Computed values

Calculations on Th2BeGa2Si3 in P6_3/mmc with r2SCAN yield a volume of 20.1 Å³ per atom.

With r2SCAN, we obtain for Mn5Co24 in I-43m a volume of 11.3 Å³ per atom.

With HSE06, we obtain for Ca2La2Mn2O9 in P321 a volume of 12.8 Å³ per atom.

Calculations on Pt4Si7 in P-43m with r2SCAN yield a volume of 16.8 Å³ per atom.

Calculations on Bi3InTe6 in R3m with r2SCAN+rVV10 yield a volume of 34.0 Å³ per atom.

With r2SCAN+rVV10, we obtain for stannite Cu2CdGeSe4 a volume of 22.8 Å³ per atom.

With r2SCAN, we obtain for TaCo in Pnma a volume of 14.2 Å³ per atom.

Calculations on MoSi2-type Au2Al in I4/mmm with PBEsol yield a volume of 16.1 Å³ per atom.

With r2SCAN, we obtain for Mo4Ga2C3 in P-6m2 a volume of 12.4 Å³ per atom.

Calculations on YBiO3 in P4/nmm with r2SCAN yield a volume of 16.0 Å³ per atom.

With r2SCAN, we obtain for SrThSc2IrGeN in P4/nmm a volume of 21.3 Å³ per atom.

With r2SCAN, we obtain for Cs3La4AgTe8 in R3m a volume of 44.0 Å³ per atom.

With HSEsol, we obtain for ZnBeSe2 in Pmn2_1 a volume of 19.4 Å³ per atom.

With r2SCAN, we obtain for Y3Al4Si5 in R-3m a volume of 20.9 Å³ per atom.

With r2SCANh, we obtain for AgScIn7Al7O24 in P3m1 a volume of 10.9 Å³ per atom.

With r2SCAN, we obtain for CaZr2ON2 in P4/nmm a volume of 12.5 Å³ per atom.

Calculations on HgV2O6 in C2/m with r2SCAN+rVV10 yield a volume of 12.0 Å³ per atom. As measured, HgV2O6 (Pbca) has a volume of 11.69 Å³/atom (293 K, diffraction).

Calculations on Co20TaSe42 in P-3 with r2SCAN+rVV10 yield a volume of 18.1 Å³ per atom.

Calculations on KCuO2 in Cmcm with r2SCAN+U yield a volume of 17.3 Å³ per atom. Experiment gives it a volume of 17.39 Å³/atom (diffraction).

With r2SCAN, we obtain for Li17Zr9N17 in P3m1 a volume of 10.6 Å³ per atom.

Calculations on V3Ni9Cu2 in Cmmm with r2SCAN yield a volume of 11.0 Å³ per atom.

Calculations on CaLaAlSiN4 in P2_1 with HSE06 yield a volume of 13.6 Å³ per atom.

Calculations on Nd3Y3Mg23 in R3m with r2SCAN yield a volume of 25.3 Å³ per atom.

With PBE0, we obtain for Cs2TeO4 in Pnma a volume of 24.9 Å³ per atom.

With r2SCAN, we obtain for Zr3Si4Se in Pmmn a volume of 17.7 Å³ per atom.

With r2SCAN, we obtain for In2V2O7 in Fd-3m a volume of 10.8 Å³ per atom.

Calculations on CaNiN in P4_2/mmc with r2SCAN+rVV10 yield a volume of 14.4 Å³ per atom. Measurements on it find a volume of 14.98 Å³/atom (diffraction).

With r2SCAN+rVV10, we obtain for CuAlSiTe4 in I-4 a volume of 28.5 Å³ per atom.

Calculations on Ba2Cd(PO4)2 in R-3m with r2SCAN yield a volume of 13.6 Å³ per atom.

Calculations on Ag5Au2In5(SO4)12 in P2/m with HSE06 yield a volume of 15.1 Å³ per atom.

Calculations on SrIr4Al2Si2 in P4/mmm with r2SCAN yield a volume of 15.7 Å³ per atom.

With HSEsol, we obtain for In3TaO7 in P-1 a volume of 11.9 Å³ per atom.